A substitutional Y impurity at the Ir site (site 2 of 2) in tetragonal FeIr3 intermetallic [#123] (1 in 24) was studied in MACE-MPA-0 (machine-learned potential), where its energy of substitution equals 0.5 eV. Within r2SCAN, a (100)-oriented film of YRh2B2C (about 8 Å thick, with Ir for the outermost Rh) is found to have a density of states N(E) averaged over approximately E_F ± 0.2 eV of 0.322 states/eV per atom. monoclinic WAlO4 (tungsten aluminum oxide) [#12] was studied in r2SCAN, where its unit-cell parameter a equals 9.113 Å, its unit-cell edge length b equals 5.720 Å, its c-axis lattice parameter equals 4.560 Å and its lattice angle β of the conventional cell equals 92.32 °. Experimentally, WAlO4 (C2/m) has a = 9.069, b = 5.705, c = 4.541 Å (X-ray diffraction, on the paper's own axes). A (001)-oriented surface of monoclinic FrGaS2 (francium gallium sulfide) [#15] (8.2 Å film) was studied in HSE06, where its specific surface energy equals 0.4 J/m^2. cubic ordered Ta0.5Nb0.5W [#225] was studied in PBEsol, where its bulk modulus B_0 equals 256 GPa. Within PBEsol, a (10-10)-oriented surface of trigonal KBiS2 (potassium bismuth sulfide) [#164] (10.5 Å film) is found to have a CBM depth below vacuum of 3.5 eV. A (101)-oriented surface of tetragonal Nb4VGa3 intermetallic [#140] (11.1 Å film) was studied in HISS, where its density of states N(E) averaged over approximately E_F ± 0.2 eV equals 0.556 states/eV per atom. Within HSE06, monoclinic Cs2Ga2AsPO [#8] (remark: doubtful: it includes the strain energy of another functional's geometry) is found to have an energy relative to the composition-weighted average of Cs2Ga2As2O and Cs2Ga2P2O in their C2/m forms of 3.155 meV/atom. orthorhombic Au2GaSn2 intermetallic [#36] was studied in PBEsol, where its bulk modulus B_0 equals 71 GPa. The (11-20) surface of RhPd [P3m1] (6.8 Å film) was studied in PBEsol, where its workfunction equals 4.8 eV. A (110)-oriented surface of cubic Li2NiIn intermetallic [#216] (6.5 Å film) was studied in PBEsol, where its density of states N(E) averaged over approximately E_F ± 0.2 eV equals 0.586 states/eV per atom. CoC4N6 [P42/mnm] was studied in rev-vdW-DF2 (remark: doubtful), where its reflectivity R(λ = 589 nm) equals 18.03 %, its real refractive index (589 nm) equals 2.448, its imaginary part of the refractive index at 589 nm equals 0.239, its real refractive index (193 nm) equals 1.461 and its imaginary part of the refractive index at 193 nm equals 0.802. Within r2SCAN, a substitutional Fe impurity at the Ru site (site 1 of 2) in orthorhombic Ba4Ru3O10 (barium ruthenium oxide) [#64] (1 in 6) is found to have a density of states N(E) averaged over approximately E_F ± 0.4 eV of 0.248 states/eV per atom, a spin polarisation of the electronic states near the Fermi level of -73.28 %, a cell spin magnetic moment of 10 μB and a largest atomic spin magnetic moment of 1.378 μB. Cs2OsCl5Br [I4mm] was studied in PBEsol, where its atomic volume equals 30 Å^3/atom. Within r2SCAN, triclinic Mg2Pt3Pd8 intermetallic [#2] is found to have a unit-cell parameter a of 4.775 Å, a unit-cell edge length b of 6.240 Å, a c-axis lattice parameter of 7.316 Å, a D_calc of 12.55 g/cm³, a mean distance to the closest neighbouring atom of 2.750 Å and a minimum atomic pair distance r_min of 2.738 Å. Within PBEsol, monoclinic FePd4Co2Pt2 intermetallic [#12] is found to have an average distance from Pt to its 12 nearest neighbors of 2.705 Å and an average distance from Co to its 12 nearest neighbors of 2.671 Å. trigonal Ge2Bi2Se5 [#164] was studied in rev-vdW-DF2, where its computed E_gap equals 0.3 eV. Sr2MoO4 [Fmmm] was studied in AM05, where its density of states N(E) averaged over approximately E_F ± 0.4 eV equals 0.370 states/eV per atom. Within PBEsol+DMFT, a (110) film of MnRhTe (about 11 Å thick (on the ordered crystal's own axes), with Ni for the outermost Mn) is found to have a maximum dynamically screened moment of a d shell in the paramagnetic state of 3.821 μB and a largest instantaneous d-electron local moment of 3.931 μB. Within optPBE-vdW, a (11-20)-oriented surface of rhombohedral RuTlF6 (ruthenium thallium fluoride) [#166] (3.8 Å film) is found to have a computed E_gap of 1.1 eV. A neutral Sn vacancy (site 3 of 6) in Sn6GeSi5 [P3m1] (36-atom cell) was studied in PBEsol, where its computed E_LUMO − E_HOMO equals 0.000 eV. Within HSE06, the (10-11) surface of 4H-Ag [P63/mmc] (11.4 Å film) is found to have a workfunction of 4.2 eV. Measurements on Ag (fcc, Fm-3m) find a work function of 4.26 eV. A 2D sheet of trigonal Mn2NiO8 (manganese nickel oxide) [#147] (2 layers) was studied in rVV10, where its CBM depth below vacuum equals 7.4 eV. A (110)-oriented surface of orthorhombic Y2FeIrGa4 intermetallic [#38] (8.9 Å film) was studied in HSE06 (remark: not the ground state), where its computed E_gap equals 0.0 eV.